Calculated properties

Q: What does PBE give for FeB-type TiSi(100) (9.6 Å thin film)?
A: The electron work function is 2.93 eV.

Task: estimate the PBEsol result for a (110)-oriented surface of zirconium titanium silicide (ZrTiSi4) [F222, no. 22] (6.4 Å thin film).
Answer: electron work function 4.04 eV

Task: estimate the PBE result for a (100)-oriented surface of Co-Pd compound Co6Pd [C2/m, no. 12] (12.6 Å thin film).
Answer: electron work function 4.65 eV

Task: estimate the PBE+D3(BJ) result for an atomically thin sheet of 2H-NbS2 [P63/mmc, no. 194] (number of layers: 1).
Answer: electron work function 6.06 eV

Task: estimate the r²SCAN result for a (010) slab of titanium vanadium sulfide (TiVS2) (~12 Å thick, indexed on the ordered crystal's axes).
Answer: electron work function 3.01 eV

In the lab, Te (hexagonal, P3121) shows a work function of 4.95 eV.
Task: estimate the PBE result for trigonal Te(10-11) (11.6 Å thin film).
Answer: electron work function 5.18 eV

Q: What does LDA give for a (100) slab of Th-Ni compound ThNi (~14 Å thick)?
A: The electron work function is 3.00 eV.

Task: estimate the PBEsol result for a (100)-oriented surface of barium silver arsenide (BaAg2As2) [I4/mmm, no. 139] (9.0 Å thin film).
Answer: electron work function 3.48 eV

Q: What does PBEsol give for orthorhombic TiNiSi(100) [Pnma, no. 62] (12.3 Å thin film)?
A: The electron work function is 4.57 eV.

As measured, C (P63/mmc) has a work function of 4.8 eV (film, 7 layers, Kelvin probe force microscopy in ultra-high vacuum).
Task: estimate the r2SCAN+rVV10 result for an atomically thin sheet of graphite (C) [P63/mmc, no. 194] (3-layer stack) (remark: doubtful).
Answer: electron work function 4.33 eV

Task: estimate the PBEsol result for the (111) surface of vacancy-ordered double perovskite Cs2WCl6 [Fm-3m] (12.2 Å film).
Answer: electron work function 3.91 eV

Q: What does r²SCAN give for a (11-20)-oriented surface of titanium tantalum silicide (TiTaSi2) [R-3m, no. 166] (5.4 Å thin film)?
A: The electron work function is 4.51 eV.

Q: What does PBE give for Pt2GeSi(100) [Pmma, no. 51] (9.9 Å thin film)?
A: The electron work function is 4.71 eV.

Task: estimate the r²SCAN result for the (110) surface of CoCuAl2 [P4/mmm] (10.2 Å film) (remark: doubtful).
Answer: electron work function 4.67 eV

Task: estimate the PBE result for the (001) surface of Pt2Mo-type VNi2 [Immm] (18.8 Å film).
Answer: electron work function 4.89 eV

When TaSe2 (P63/mmc) is measured, the work function is 5.5 eV (film, 4 layers, in-situ ultraviolet photoemission).
Q: What does optB88-vdW give for a sheet of TaSe2 [P63/mmc] (4 layers)?
A: The electron work function is 5.61 eV.